Calculated properties

1. CsVF6 (R-3): r2SCAN meta-GGA density 3.63 g/cc, energy above the convex hull of competing phases -154 meV per atom
2. orthorhombic CuGeO3 (Pmma): HSE06 hybrid DFT calculated band gap 3.95 eV; vs measured: band gap = 3.5 eV (orthorhombic chain germanate, optical absorption)
3. CaIrO3 (Cmcm, No. 63): r2SCAN meta-GGA E_f -1.90 eV atom⁻¹
4. KLiAgSbS4 (I-4, No. 82): r2SCAN+rVV10 density 3.49 g/cc, energy above the convex hull of competing phases 5 meV per atom, atomisation energy per atom 3.36 eV atom⁻¹
5. Ba2ZrWO6 (Fm-3m, No. 225): r2SCAN meta-GGA largest site-resolved magnetic moment 0.66 Bohr magnetons, magnetisation μ_0M 0.00 T, absolute value of the spin polarization at E_F 0.00 %, energy gain of the FM state over the most stable alternative spin configuration -101 meV per magnetic atom
6. Pb2ZrTiO6 (I4mm), (001) surface: r2SCAN meta-GGA (remark: may be polar) surface energy 1.49 J/m^2
7. Sc5Ni2Sb (I4/mcm, No. 140): r2SCAN meta-GGA mean E_vac for a set of vacancies 1.22 eV
8. Ca5Ir2ICl (I4/mcm, No. 140), face: (0 0 1): r2SCAN meta-GGA weighted surface energy of the Wulff shape 0.45 J/m^2, relative area of the most exposed facet family in the Wulff construction 47 %, flatness of the equilibrium crystal habit 2.2, elongation of the Wulff shape 1, sphericity of the Wulff shape 0.84, formation energy ΔE_f for a 5 nm crystallite -0.865 eV atom⁻¹
9. Ca3SnO (R-3m), (10-14) surface: r2SCAN meta-GGA ionisation energy 2.07 eV
10. Cd3BeTe4 (P-43m, No. 215), neutral V(Te) defect, Te-rich conditions: r2SCAN+rVV10 E_form 2.38 eV
11. BiHgO2Cl (C2/m, No. 12): r2SCAN+D4 G 14 GPa, elastic modulus 39 GPa
12. Ta2Te3 (0001) surface (R-3m, No. 166): r2SCAN meta-GGA ionisation energy 5.02 eV
13. GaTaO4 (I4_1md, No. 109), neutral V(O) defect, O-rich conditions: r2SCAN meta-GGA E_form 5.42 eV
14. GdAg18Rh5F36 (P-1, No. 2): r2SCAN meta-GGA density 6.51 g/cc, energy above the convex hull of competing phases 14 meV per atom, atomisation energy per atom 3.52 eV atom⁻¹
15. Li2Al2TiSi3O12 (P21): HSE06 hybrid DFT calculated minimum direct band gap 5.68 eV
16. Zr4Se7S (P3m1): HSE06 hybrid DFT calculated band gap 1.02 eV
17. Li2CuVS4 (I-42m, No. 121): r2SCAN meta-GGA average volume per atom 19.3 Å^3/atom
18. CsBiO(SO4) (P-1, No. 2): r2SCAN meta-GGA E_f -1.66 eV atom⁻¹
19. B-type Sm2O3 (20-1) surface: r2SCAN meta-GGA O adsorption energy with the functional used in this calculation 2.40 eV, adsorption energy of H2O calculated with this run's functional -0.80 eV, E_ads(O) − E_ads(H2O) (functional of the try) 3.20 eV
20. Nb2WC3 (P-62m, No. 189): r2SCAN meta-GGA E_f -0.17 eV atom⁻¹
21. Al15CrN16 (P3m1): r2SCAN meta-GGA largest site-resolved magnetic moment 2.25 Bohr magnetons, magnetisation μ_0M 0.00 T, energy gain of the FM state over the most stable alternative spin configuration -5 meV per magnetic atom
22. ordered In0.5Ga0.5N (P-4m2, No. 115): HSE06 hybrid DFT calculated band gap 0.76 eV; vs measured: In0.5Ga0.5N (alloy, wurtzite, P63mc): band gap = 1.75 eV (film, 295 K, optical absorption)
23. Mg4Zn2As2Te3 (P6_3/mmc, No. 194): r2SCAN+rVV10 average volume per atom 22.6 Å^3/atom
24. ordered MgSn0.5Si0.5P2 (P1, No. 1): HSE06 hybrid DFT calculated band gap 2.33 eV
25. Mo7MnGe8Si8 (I4mm, No. 107): r2SCAN meta-GGA G 159 GPa, elastic modulus 370 GPa
26. Li2WReN4 (100) surface (Pmma, No. 51), slab: large: RPBE H adsorption energy (RPBE) -1.20 eV
27. Mg2Hf3O8 (P6_3mc, No. 186): HSE06 hybrid DFT calculated minimum direct band gap 6.22 eV, density 7.32 g/cc, energy above the convex hull of competing phases 117 meV per atom
28. SrBeI4 (I4_1/amd, No. 141): HSE06 hybrid DFT calculated band gap 4.67 eV
29. SrTi(BO3)2 (10-14) surface (R-3, No. 148): r2SCAN+rVV10 ionisation energy 6.54 eV
30. TiTaFe4Al2 (P4/mmm), (201) surface: r2SCAN meta-GGA surface energy 2.56 J/m^2
31. Cs2Hg3C22 (Cmmm, No. 65): r2SCAN meta-GGA (remark: with most of the surface rearranged) weighted surface energy of the Wulff shape 0.32 J/m^2, relative area of the most exposed facet family in the Wulff construction 85 %, flatness of the equilibrium crystal habit 15.40, elongation of the Wulff shape 1.04, sphericity of the Wulff shape 0.35
32. Ca2Th3Hf5N10 (100) surface (C2/m, No. 12): r2SCAN meta-GGA electron work function 1.59 eV